{"formula": "La₂WN₄ (lanthanum tungsten nitride)", "sg": "Fddd", "xc": "PET-MAD-S 1.6+D3(BJ) (machine-learned potential)", "formation energy [eV/atom]": -1.5}
{"formula": "Ca₂GaNbO₆ (calcium gallium niobium oxide)", "sg": "I4/m", "xc": "DFT-HSE06", "formation energy [eV/atom]": -2.8}
{"formula": "PbLu₂O₄ (lead lutetium oxide)", "sg": "Cmcm", "xc": "DFT-HSE06", "formation energy [eV/atom]": -2.8}
{"formula": "Ga₃B₂As₅", "sg": "R3m", "xc": "DFT-r2SCAN", "formation energy [eV/atom]": -0.1}
{"formula": "NaH₂N", "sg": "C2", "observed": "NaH2N (Fddd): formation enthalpy -28.4 kcal/mol (298 K)", "xc": "DFT-PBEsol", "formation energy [eV/atom]": -0.4}
{"formula": "MgLuAu₂Zn₂ intermetallic", "sg": "P3̄m1", "xc": "DFT-PBEsol", "formation energy [eV/atom]": -0.5}
{"formula": "Mg3Sc2Os", "sg": "P4/mmm", "xc": "SevenNet-0 (machine-learned potential)", "formation energy [eV/atom]": -0.2}
{"formula": "SnHgS2", "sg": "P-3m1", "xc": "DFT-r2SCAN", "formation energy [eV/atom]": -0.3}
{"formula": "HfPd₂Cu intermetallic", "sg": "I4/mmm", "xc": "rev-vdW-DF2", "formation energy [eV/atom]": -0.7}
{"formula": "IrAg2Co3", "sg": "P2/m", "xc": "DFT-r2SCAN", "formation energy [eV/atom]": 0.3}
{"formula": "Mg2HfO4", "sg": "C2/m", "xc": "DFT-r2SCAN", "formation energy [eV/atom]": -3.3}
{"formula": "Hg₂Zn₂Se₃Te", "sg": "C2", "xc": "DFT-PBEsol", "formation energy [eV/atom]": -0.4}
{"formula": "Mg₂ScTi₃C₂Sn₂", "sg": "Fmmm", "xc": "DFT-PBEsol", "formation energy [eV/atom]": -0.5}
{"formula": "AuSnBi intermetallic", "sg": "F4̄3m", "xc": "DFT-HSE06", "formation energy [eV/atom]": 0.0}
{"formula": "Pd₅Al intermetallic", "sg": "C2/m", "xc": "DFT-PBEsol", "formation energy [eV/atom]": -0.4}
{"formula": "PdNiSn₂ intermetallic", "sg": "P4/mmm", "xc": "DFT-HSE06", "remark": "doubtful: it includes the strain energy of another functional's geometry", "formation energy [eV/atom]": -0.2}
{"formula": "Na₃LiCl₂I₂", "sg": "C2", "xc": "DFT-r2SCAN", "formation energy [eV/atom]": -1.8}
{"formula": "KBa₂BiO₅ (potassium barium bismuth oxide)", "sg": "Immm", "xc": "r²SCAN+D3(BJ)", "remark": "doubtful: it includes the strain energy of another functional's geometry", "formation energy [eV/atom]": -2.1}
{"formula": "Ga₂SSe₂", "sg": "I4₁md", "xc": "vdW-DF3-opt2", "remark": "doubtful: it includes the strain energy of another functional's geometry", "formation energy [eV/atom]": -0.6}
{"formula": "ScLiZnAl intermetallic", "sg": "F4̄3m", "xc": "PET-OMAD-S (machine-learned potential)", "formation energy [eV/atom]": -0.3}
{"formula": "Cs₂NaTaTe₄ (cesium sodium tantalum telluride)", "sg": "I4̄2m", "xc": "SCAN", "formation energy [eV/atom]": -0.9}
{"formula": "CrB-type strontium monosilicide", "observed": "formation enthalpy -103.4 kJ/mol (powder, 298 K, Knudsen effusion mass spectrometry and weight loss)", "xc": "DFT-r2SCAN", "formation energy [eV/atom]": -0.6}
{"formula": "TiNb2V", "sg": "F-43m", "xc": "AM05", "formation energy [eV/atom]": 0.1}
{"formula": "Hf₃ScTa₄Ga₄ intermetallic", "sg": "I4mm", "xc": "WC", "remark": "doubtful: it includes the strain energy of another functional's geometry", "formation energy [eV/atom]": -0.3}
{"formula": "hafnium mononitride", "sg": "P6̄2m", "observed": "HfN (NaCl type, Fm-3m): formation enthalpy -369.4 kJ/mol", "xc": "SevenNet-0 (machine-learned potential)", "formation energy [eV/atom]": -1.5}
{"formula": "TiSn2", "sg": "I4/mcm", "xc": "PET-MAD-S 1.6 (machine-learned potential)", "remark": "doubtful", "formation energy [eV/atom]": -0.2}
{"formula": "Rb2ZrCl2I4", "sg": "C2/m", "xc": "r²SCAN+D3(BJ)-ATM+SOC", "remark": "doubtful: it includes the strain energy of another functional's geometry", "formation energy [eV/atom]": -1.8}
{"formula": "BaAl2H2", "sg": "P-3m1", "xc": "PET-OMAD-S (machine-learned potential)", "formation energy [eV/atom]": -0.4}
{"formula": "IrGa2", "sg": "Immm", "xc": "r²SCAN+SOC", "formation energy [eV/atom]": -0.4}
{"formula": "PbTl₂Se₂O₈", "sg": "R3̄m", "xc": "TM", "formation energy [eV/atom]": -1.0}
{"formula": "IrAgCu₂Al₄ intermetallic", "sg": "P3m1", "xc": "DFT-PBEsol", "formation energy [eV/atom]": -0.4}
{"formula": "Ge₂N₂O", "sg": "Cmc2₁", "xc": "DFT (LDA)", "formation energy [eV/atom]": -0.8}